Calculated properties

Al₂Sc₂Y₃N₇ (#166); DFT (PBEsol); volume per atom: 11.7 Å³/atom
AuLaO₃ (#167); r2SCAN meta-GGA; volume per atom: 13.9 Å³/atom; vs experimental value: AuLaO3 (Pbcm): volume = 15.02 Å³/atom (diffraction)
ordered Ga₂SeTe₀.₅S₁.₅ (#1); BEEF-vdW; volume per atom: 25.9 Å³/atom
AlAgO₂ (#122); PET-MAD-S 1.6 (machine-learned potential); volume per atom: 12.7 Å³/atom; vs experimental value: AlAgO2 (P63/mmc): volume = 11.09 Å³/atom (diffraction)
SnSi₅C₆ (#156), biaxially strained by -1.6% in the (0001) plane; GFN1-xTB (tight binding); volume per atom: 11.3 Å³/atom
InGaNAs (#31), biaxially strained by -1% in the (001) plane; HSE06 hybrid DFT; volume per atom: 18.5 Å³/atom
Al₃TaTi₂ (#10); DFT (PBEsol); volume per atom: 15.9 Å³/atom
AlZnAsS (#160), biaxially strained by +1% in the (101̄0) plane; r2SCAN meta-GGA; volume per atom: 21.6 Å³/atom
LaIrPt (Imma); SevenNet-l3i5 (machine-learned potential); volume per atom: 19.7 Å³/atom
ScY₂ZnN (#123); r2SCAN meta-GGA; volume per atom: 20.1 Å³/atom
Hf4AuN2S (P-6m2); BLYP; volume per atom: 15.9 Å³/atom
CdZn3Se3Te (Cm), +3% uniaxial strain along [001]; DFT (PBEsol); volume per atom: 25.4 Å³/atom
SnLi₂Rb₂O₄ (#12); optB88-vdW; volume per atom: 14.2 Å³/atom
AlInSbBi (#25), biaxially strained by -0.8% in the (010) plane; HSE06 hybrid DFT; volume per atom: 33.1 Å³/atom
AlGaCu (#129); DFT-LDA; volume per atom: 15.3 Å³/atom
Na2InScSeS3 (Pm); AM05; volume per atom: 21.4 Å³/atom
Al4AsS3 (I4/mmm), +1.2% uniaxial strain along [001]; TM; volume per atom: 17.0 Å³/atom
LiNaH₄O₂BrI (#6); r2SCAN meta-GGA; volume per atom: 15.8 Å³/atom
Al₃Ga₃P₄Sb₂ (#25); DFT (PBEsol); volume per atom: 22.8 Å³/atom
ZnMg₆O₇ (#166), at a pressure of 4 GPa; rigid-ion Morse (force field); volume per atom: 9.3 Å³/atom
Cu2FeCl4 (I-42m); HSE03; volume per atom: 23.6 Å³/atom
LaKO₂ (#194); r2SCAN+D3(BJ)-ATM; volume per atom: 18.5 Å³/atom; vs experimental value: LaKO2 (R-3m): volume = 18.49 Å³/atom (diffraction)
LaPtSbO6 (P312); DFT (PBEsol); volume per atom: 13.8 Å³/atom
Ba2LaNbO6 (C2/m); AM05; volume per atom: 16.0 Å³/atom; vs experimental value: volume = 15.61 Å³/atom (300 K, diffraction)